{"formula": "lithium aluminum hydride(110)", "sg": "P-43m", "case": "5.7 Å thick layer", "xc": "HSE06", "conduction band minimum below the vacuum level [eV]": 2.12}
{"formula": "ordered W0.5Mo0.5S2", "sg": "Pmmn", "case": "isolated sheet, number of layers: 2", "xc": "rev-vdW-DF2", "conduction band minimum below the vacuum level [eV]": 4.35}
{"formula": "Al2NP", "sg": "P-4m2", "case": "(100) surface, 16.0 Å film", "xc": "PBE", "conduction band minimum below the vacuum level [eV]": 4.13}
{"formula": "GaAlO3(100)", "sg": "Pmn21", "case": "7.7 Å thick layer", "xc": "PBEsol", "remark": "doubtful: the cells may differ in a second way, such as a distortion that only some of them made, so their differences needn't come from the stated change", "conduction band minimum below the vacuum level [eV]": 4.18}
{"formula": "tungsten ditelluride", "case": "isolated sheet, +2% in-plane biaxial strain", "xc": "PBEsol", "conduction band minimum below the vacuum level [eV]": 3.87}
{"formula": "HfO2", "sg": "Pca21", "case": "(010) surface, 5.1 Å film", "xc": "PBE", "conduction band minimum below the vacuum level [eV]": 3.72, "experimental value": "HfO2 (phase not stated): electron affinity 2.5 eV"}
{"formula": "gallium selenide", "case": "isolated sheet, -1% in-plane biaxial strain", "xc": "HSEsol", "conduction band minimum below the vacuum level [eV]": 3.31}
{"formula": "wurtzite indium antimonide(11-20)", "sg": "P63mc", "case": "4.6 Å thick layer", "xc": "PBEsol", "conduction band minimum below the vacuum level [eV]": 3.70, "experimental value": "InSb (F-43m): electron affinity 4.59 eV"}
{"formula": "AlScGaN3(110)", "sg": "I4mm", "case": "6.5 Å thick layer", "xc": "PW91", "conduction band minimum below the vacuum level [eV]": 2.76}
{"formula": "Sn2PtS3Se3", "sg": "Cm", "case": "isolated sheet, 1L nanosheet", "xc": "optB88-vdW", "remark": "doubtful", "conduction band minimum below the vacuum level [eV]": 4.99}
{"formula": "BaSrZn2O2S2(010)", "sg": "Amm2", "case": "5.8 Å thick layer", "xc": "PBEsol", "conduction band minimum below the vacuum level [eV]": 2.82}
{"formula": "GaNbO4", "sg": "Cmmm", "case": "(010) surface, 6.7 Å film", "xc": "PBEsol", "conduction band minimum below the vacuum level [eV]": 4.37}
{"formula": "Cs2PtC2(11-20)", "sg": "P-3m1", "case": "5.8 Å thick layer", "xc": "PBE", "conduction band minimum below the vacuum level [eV]": 0.67}
{"formula": "Sb2SSeTe", "sg": "R3m", "case": "sheet, 1 layer", "xc": "r²SCAN+D4", "remark": "doubtful", "conduction band minimum below the vacuum level [eV]": 4.82}
{"formula": "chalcopyrite zinc tin arsenide(110)", "case": "8.3 Å thick layer", "xc": "SCAN", "conduction band minimum below the vacuum level [eV]": 4.46}
{"formula": "anhydrite (calcium sulfate)", "sg": "Cmcm", "case": "(100) facet, 3.5 Å thick layer", "xc": "LDA", "conduction band minimum below the vacuum level [eV]": 2.34}
{"formula": "1T-tin diselenide", "case": "isolated sheet, 1L nanosheet", "xc": "HSE06@PBE", "conduction band minimum below the vacuum level [eV]": 5.04, "experimental value": "SnSe2 (P-3m1): electron affinity 5.18 eV (n-type)"}
{"formula": "Ga2SeS", "sg": "R3m", "case": "sheet, 2 layers", "xc": "PBE0@PBE", "remark": "doubtful", "conduction band minimum below the vacuum level [eV]": 3.06}
{"formula": "WSSe", "case": "sheet", "xc": "PBEsol", "remark": "doubtful", "conduction band minimum below the vacuum level [eV]": 3.97}
{"formula": "AuAsP2Se7", "sg": "C2", "case": "isolated sheet, number of layers: 2", "xc": "HSE06", "remark": "doubtful", "conduction band minimum below the vacuum level [eV]": 4.04}
{"formula": "ordered Cd0.2Zn0.8Se(11-20)", "sg": "R3m", "case": "8.1 Å thick layer", "xc": "SCAN", "conduction band minimum below the vacuum level [eV]": 3.80}
{"formula": "CuInPI(11-20)", "sg": "R3m", "case": "6.2 Å thick layer", "xc": "PBE", "conduction band minimum below the vacuum level [eV]": 4.20}
{"formula": "wurtzite gallium nitride(10-10)", "case": "8.4 Å thick layer", "xc": "PBE+D3(BJ)", "conduction band minimum below the vacuum level [eV]": 4.18, "experimental value": "electron affinity 4.06 eV ((10-10) face, scanning tunnelling spectroscopy in vacuum)"}
{"formula": "Al3PAs2", "sg": "P3m1", "case": "(11-20) surface, 6.0 Å film", "xc": "PBE+D3", "conduction band minimum below the vacuum level [eV]": 4.93}